Formula & Symmetry & System & Method & Remark & Volume [Å³/atom] & lab value \\
\hline
IrCuAl$_{6}$ intermetallic & P$\bar{6}$m2 & at 10 gigapascals & PBE & - & 14.5 & - \\
PbSrTi$_{2}$O$_{6}$ (lead strontium titanium oxide) & P4/mmm & at 20 gigapascals & revPBE & - & 11.4 & - \\
Sc$_{2}$InGaO$_{6}$ (scandium indium gallium oxide) & R3 & under uniaxial strain of -1.2% in the [11$\bar{2}$0] direction & MACE-MPA-0 (machine-learned potential) & - & 11.7 & - \\
CoIr3Sn4 & R3 & - & PBEsol & - & 16.7 & - \\
B$_{3}$GaN$_{3}$P & Cm & - & vdW-DF-C09 & - & 11.1 & - \\
Na3As-type Na$_{3}$P & - & - & LDA & - & 22.0 & volume 23.32 Å³/atom (165 K, diffraction) \\
zinc-blende BP & F-43m & - & r2SCAN+D3(BJ) & - & 11.5 & volume 11.77 Å³/atom (diffraction) \\
1T-PtSe2 & P-3m1 & - & r2SCAN+rVV10 & doubtful: it relaxed to a cell whose proportions differ from the given one's by over 8% & 21.3 & volume 20.18 Å³/atom (diffraction) \\
MgGeN2 & P3m1 & - & PET-OMat-S+D3(BJ) (machine-learned potential) & - & 12.0 & - \\
ErMn$_{6}$Ge$_{6}$ (erbium manganese germanide) & P6/mmm & - & PBE & - & 14.5 & - \\
NbTi$_{3}$Si$_{4}$ (niobium titanium silicide) & Pm & - & vdW-DF-cx & - & 14.9 & - \\
MgCr$_{2}$O$_{4}$ (magnesium chromium oxide) & Fd$\bar{3}$m & under uniaxial strain of -2.4% in the [111] direction & PET-OMat-S (machine-learned potential) & not the ground state & 10.8 & unstrained MgCr2O4 (Fd-3m): volume 10.33 Å³/atom (diffraction) \\
ordered Ta$_{0.25}$Nb$_{0.75}$N & Pmm2 & under uniaxial strain of -1.5% in the [010] direction & CHGNet 0.3.0+D3(BJ) (machine-learned potential) & - & 10.8 & - \\
CaAgMnF$_{6}$ (calcium silver manganese fluoride) & C2/c & - & PBE+U & - & 15.0 & - \\
SnGeSi2O8 & P3 & at 6 GPa & PBEsol & - & 16.0 & - \\
IrPtSi$_{2}$ (iridium platinum silicide) & P2$_{1}$/m & - & PET-MAD-S 1.6 (machine-learned potential) & - & 14.7 & - \\
KCuH$_{3}$ (potassium copper hydride) & I4/mcm & - & PBE+D3(BJ) & - & 11.1 & - \\
ordered Ge$_{0.5}$Si$_{0.5}$C & P$\bar{4}$m2 & - & LDA & - & 10.7 & - \\
Ba$_{2}$ZrPbO$_{6}$ (barium zirconium lead oxide) & P4/mmm & biaxially strained by +2.4% in the (001) plane & PBE & - & 16.2 & - \\
ZrWO$_{5}$ (zirconium tungsten oxide) & I4mm & - & SevenNet-l3i5 (machine-learned potential) & - & 20.4 & - \\
BrCu-V & - & - & SevenNet-0 (machine-learned potential) & - & 20.6 & BrCu (F-43m): volume 23.09 Å³/atom (diffraction) \\
WMo3S8 & Pm & - & rev-vdW-DF2 & - & 18.2 & - \\
Au$_{5}$Ag$_{6}$In$_{3}$ intermetallic & P3m1 & biaxially strained by -0.75% in the (0001) plane & PET-OMat-S (machine-learned potential) & - & 19.1 & - \\
rocksalt CTi & Fm$\bar{3}$m & at 2.5 gigapascals & PBEsol & - & 9.8 & CTi (Fm-3m) at ambient pressure: volume 10.13 Å³/atom (diffraction) \\